Compound & Symmetry & experiment & Functional & Remark & Result \\
\hline
monoclinic NiP$_2$ & No. 15 & formation enthalpy = -40 kcal/mol (298 K) & B3LYP & - & ΔE$_f$ -0.45 eV per atom \\
beta-MgMoO$_4$ & - & volume = 13.23 Å³/atom (293 K, diffraction) & GGA-PBEsol & - & average volume per atom 13.4 Å³ per atom \\
scheelite-type CaWO$_4$ & - & - & HSE06 & - & calculated band gap 5.83 eV \\
CaC2-type CeC$_2$ & - & ordered moment = 1.74 μB (tetragonal, for Ce, 4.2 K) & RPBE & - & Ce spin moment 0.00 μ_B \\
NiO & Fm-3m & a = 4.18 Å (NaCl type, phase in directionally solidified NiO-Gd2O3 eutectic, X-ray diffraction) & r2SCAN+U & - & cell parameter a 4.183 Å \\
alpha-Al$_2$O$_3$ & No. 167 & shear modulus = 163 GPa (trigonal, polycrystal, 293 K), Young's modulus = 370 GPa (ceramic, 99.5% dense), Poisson's ratio = 0.22 (ceramic, sintered), C11 = 496.8 GPa (sapphire, single crystal, 293 K, synthetic, ultrasonic), C12 = 163.97 GPa (trigonal, single crystal, 300 K), C13 = 115 GPa (sapphire, 293 K) & BEEF-vdW & - & isotropic modulus of rigidity 146 GPa; isotropic modulus of elasticity E 362 GPa; aggregate Poisson's ratio 0.239; C11 453 GPa; C12 149 GPa; C13 105 GPa \\
SbSBr & Pnma & a = 8.2, b = 3.95, c = 9.7 Å (diffraction, on the paper's own axes) & GGA-PBE & it relaxed far from the starting structure & cell parameter a 8.548 Å; lattice parameter b 3.989 Å; unit cell dimension c 10.929 Å \\
Bi3FeMo2O12 & C2/c & - & HSEsol & - & Fe spin moment 3.85 μ_B \\
NiPS$_3$ & No. 12 & a = 5.815, b = 10.087, c = 6.627 Å (monoclinic layered, powder XRD, on the paper's own axes) & r2SCANh & - & cell parameter a 5.843 Å; lattice parameter b 10.121 Å; unit cell dimension c 6.922 Å; β 106.66 deg \\
WOF$_4$ & No. 2 & - & HSE06, corrected for spin-orbit coupling & it relaxed far from the starting structure & calculated band gap 6.53 eV \\
cubic InP & No. 216 & highest zone-centre phonon = 306.9 cm⁻¹ (zinc blende (B3), confocal micro-Raman) & r2SCAN+rVV10, harmonic & without LO-TO splitting & ω$_{max}$(Γ) 300 cm⁻¹ \\
Ag$_2$In$_2$GeSe$_6$ & No. 9 & band gap = 1.62 eV (100 K, optical absorption edge) & revTPSS & - & calculated minimum direct energy gap 0.55 eV \\